compound, space group, system, measured, functional, calculated energy band gap [eV]
TiNbGe2Si2, C2, shear strain of +2.25% between the [010] and [100] directions, -, GGA-PBE, 0.00
Co2Pt3PdSi3, Amm2, "ε_[100] = +0.75%, uniaxial", -, GGA-PBEsol, 0.00
Zn2SSe, F-43m, -, -, HSE06@PBE, 2.45
B2 TiOs, -, -, "band gap = 0 eV (B2, a metal, no gap)", GGA-PBEsol, 0.00
tantalum dioxide, R-3m, -, "TaO2 (P42/mnm): band gap = 0.3 eV (film, spectroscopic ellipsometry)", DFT-LDA, 0.00
Mg6ZnS7, R-3m, -, -, r²SCAN+D3(BJ)-ATM, 2.40
Ge3Si, P-4m2, -, -, GGA-PBEsol, 0.22
Na2O, Pn-3m, on the lattice of Ag2O, -, LDA (VWN), 0.76
GaAlInP3, P1, -, -, r²SCAN, 1.76
ZnSnO3, R32, at 5 GPa, "ZnSnO3 (R-3) at ambient pressure: band gap = 3.7 eV (powder, optical absorption)", GGA-PBEsol, 1.20
Mn6InSnC2, P4/mmm, -, -, rSCAN, 0.00
AsAlO3, R3m, -, -, HSE06@PBE, 5.47
Ge2SnN4, P21/m, -, -, PBE0, 3.00
ScTaCl8, P2, -, -, PBEsol0, 3.84
YLuSi2O7, C2, (001) in-plane biaxial strain of -0.8%, -, HSE06@PBE, 6.60
α-Sr3P2O8, R-3m, "+2% uniaxial strain along [11-20], other dimensions held", -, GGA-PBEsol, 5.46
MgCdSn2O6, R3, shear strain of +5.4% between the [11-20] and [0001] directions, -, HSE06@PBE, 3.11
Y2ScAlN4, R-3m, (10-10) in-plane biaxial strain of +0.5%, -, HSE, 1.30
SnSi4C5, P3m1, "under biaxial strain of +1.6% in the (0001) plane, other dimensions fixed", -, PBE0@PBE, 2.27
hexagonal cadmium selenide, -, -, "band gap = 1.73 eV (wurtzite, at Γ)", r²SCANh, 1.57
CuCr2S4, Fd-3m, at 1.5 GPa, "CuCr2S4 (spinel, Fd-3m) at ambient pressure: band gap = 0 eV (metallic, no gap)", HSE, 0.00
lead metastannate, P4mm, lattice parameters set to PbTiO3 values, "unstrained PbSnO3 (Fd-3m): band gap = 2.8 eV (powder, UV-vis diffuse reflectance)", r²SCAN, 2.68
W2TeO9, Cmmm, pressurized to 2.5 GPa, -, GLLB-SC, 2.18
NaAuBr2, R-3m, pressurized to 2 GPa, -, GW (G0W0@PBE), 2.10